Calculated properties

Co₂Ag₂Ni [I4mm] by EAM (force field) => volume 14 Å³/atom
ordered SnS₁.₂₅Te₀.₇₅ [P3m1] by r²SCAN+D3(BJ) => volume 26 Å³/atom
Zr₃TaGa₂C₂ [P3̄m1] by PBEsol => volume 16 Å³/atom
1T-TiS₂ [P3̄m1] by HSE06+D3(BJ) => volume 18 Å³/atom; vs experimental value: volume 18.96 Å³/atom (diffraction)
Co₃BSn [Pm3̄m] by r2SCAN => volume 11 Å³/atom
ScSbS [P4/nmm] by PET-OMat-S (machine-learned potential) => volume 22 Å³/atom
ordered Hf₁.₅Ti₀.₅Pt₃ [Amm2], (001)-plane biaxial strain: +1% by PBEsol => volume 17 Å³/atom
Cs3InF6 [I4/mmm] by PBEsol => volume 23 Å³/atom